DFT results

molybdic oxide-II (#11), -0.5% uniaxial strain along [010] by rev-vdW-DF2 -> average volume per atom 12.8 Å^3/atom; vs measured: unstrained MoO3 (Pnma): volume = 12.68 Å³/atom (293 K, diffraction)
L10 PdNi (P4/mmm) by PBEsol -> ρ_calc 10.88 g/cm3, mean distance to the closest neighbouring atom 2.590 angstrom
Ta3Ti3C4 (P3m1) by PBEsol -> density of electronic states g(E) within roughly 0.2 eV on either side of the Fermi level 0.628 states/eV per atom, degree of spin polarisation around EF 3.55 %, largest local magnetic moment (spin contribution) 0.210 μB
HfNbS₄, 2D sheet, -1% biaxial strain in its plane by r²SCAN -> density of electronic states g(E) within roughly 0.2 eV on either side of the Fermi level 0.342 states/eV per atom
Co₂Ir (#139), on the lattice of Co2Cu by PBE -> bulk resistivity × MFP, directional mean 4.536 10⁻¹⁶ Ω m², ρλ figure of merit for basal-plane transport 4.302 10⁻¹⁶ Ω m², out-of-plane (c-axis) ρλ product 5.090 10⁻¹⁶ Ω m²
Sn5Si3 (P1), -1.6% biaxial strain in the (001) plane by PBEsol -> density of electronic states g(E) within roughly 0.2 eV on either side of the Fermi level 0.291 states/eV per atom, energy relative to the unstrained structure 4.004 meV/atom, mean in-plane stress (negative in compression) -1.583 GPa
CoCuBC (#38) by PET-OMat-S (machine-learned potential) (remark: without LO-TO splitting) -> top zone-centre optical mode 987 cm-1
SnPbSi₆ (#160), -1.5% biaxial strain in the (0001) plane, other dimensions held by GFN1-xTB (tight binding) -> energy relative to the unstrained structure 4.771 meV/atom, mean in-plane stress (negative in compression) -2.085 GPa
ZrNbCN (#99), +1.5% uniaxial strain along [001] by PBE -> lattice parameter along the a axis 3.212 angstrom, lattice constant c 18.45 angstrom, ρ_calc 7.332 g/cm3, mean distance to the closest neighbouring atom 2.260 angstrom, shortest Nb nearest-neighbour distance 2.223 angstrom, longest Nb–neighbour distance in the first coordination sphere 2.392 angstrom
HfAuGe (#139) by vdW-DF2 (remark: doubtful: it includes the strain energy of another functional's geometry) -> ΔHf -0.05 eV per atom
YAl2 (Fd-3m) by PBE -> density of electronic states g(E) within roughly 0.2 eV on either side of the Fermi level 0.590 states/eV per atom
Al3PAs2 (C222) by PBE -> average volume per atom 22.7 Å^3/atom
α-cristobalite silicon dioxide, +6.75% shear strain between [001] and [100] by LDA -> εs 4.2; vs measured: unstrained SiO2 (cristobalite, P41212): static permittivity = 3.81 (ceramic, microwave frequency)
La₂MnGa₁₀ (#139) by PBE -> net spin moment 0.00 μ_B/atom
alpha-silicon nitride, -1.6% biaxial strain in the (10-10) plane by PBE -> average volume per atom 10.4 Å^3/atom; vs measured: unstrained Si3N4 (P31c): volume = 10.49 Å³/atom (diffraction)
Ga4PNSb2 (I-4) by PET-OMat-S (machine-learned potential) -> VRH shear modulus G 45.87 GPa, Young's modulus E in the Hill approximation 112.8 GPa, C11 118.3 GPa, C12 43.36 GPa, C13 49.96 GPa, C33 104.2 GPa
Fe3Ni4Hg (Pmmm), +1.6% biaxial strain in the (001) plane by PBE -> net spin moment 1.29 μ_B/atom
Sc₂PCl₃ (#123) by revPBE -> density of electronic states g(E) within roughly 0.2 eV on either side of the Fermi level 0.345 states/eV per atom
SiGeP₂O (#4), +1.5% biaxial strain in the (010) plane by r²SCAN -> longest Ge–neighbour distance in the first coordination sphere 1.831 angstrom, εzz (z normal to the (010) plane) -0.175 %
TiSi₃O₈ (#71) by SevenNet-l3i5+D3(BJ) (machine-learned potential) -> ΔHf -2.76 eV per atom
TmVSi₃ (#194) by PBE -> lattice parameter along the a axis 5.958 angstrom, lattice constant c 5.408 angstrom
Cs₂PbSe₃ (#12), at 1.5 GPa by WC (remark: doubtful: the gap is so narrow that the bands may be inverted) -> average electron effective mass 0.55 mₑ
MgGeO₂ (#156) by LDA -> average electron effective mass 1.27 mₑ
Y2GeSiO7 (Cm), -1.5% uniaxial strain along [001] by r²SCAN -> calculated smallest direct gap 5.078 eV
InScN₂ (#115) by PW91 -> direction-averaged hole mass mh (harmonic mean) 1.118 mₑ
Si₃C (#156), at 4.5 GPa by GFN1-xTB (tight binding) -> average volume per atom 15.7 Å^3/atom
MgZn₃S₃Se (#6) by revPBE -> calculated smallest direct gap 2.048 eV
WMoP2Br2 (P-6m2), at 1 GPa by PBE+D3(BJ) -> density of electronic states g(E) within roughly 0.2 eV on either side of the Fermi level 0.891 states/eV per atom
WNbC (P3m1), on the lattice of TaNbC by PBEsol -> mean distance to the closest neighbouring atom 2.154 angstrom, average of the 3 shortest interatomic distances from the W site 2.134 angstrom
Cs₃NbO₈ (#121) by MACE-MPA-0 (machine-learned potential) -> lowest zone-center optical phonon frequency (negative if imaginary) 49.47 cm-1
Li₃LaPSb (#156), on the lattice of Li3LaPAs by GW (G₀W₀@PBE) -> calculated band gap Eg 0.27 eV
siderite (ferrous carbonate), spins alternating (10-10) planes by r²SCAN -> largest local magnetic moment (spin contribution) 3.433 μB; vs measured: FeCO3 (calcite type, R-3c): ordered moment = 5 μB (for Fe, neutron diffraction)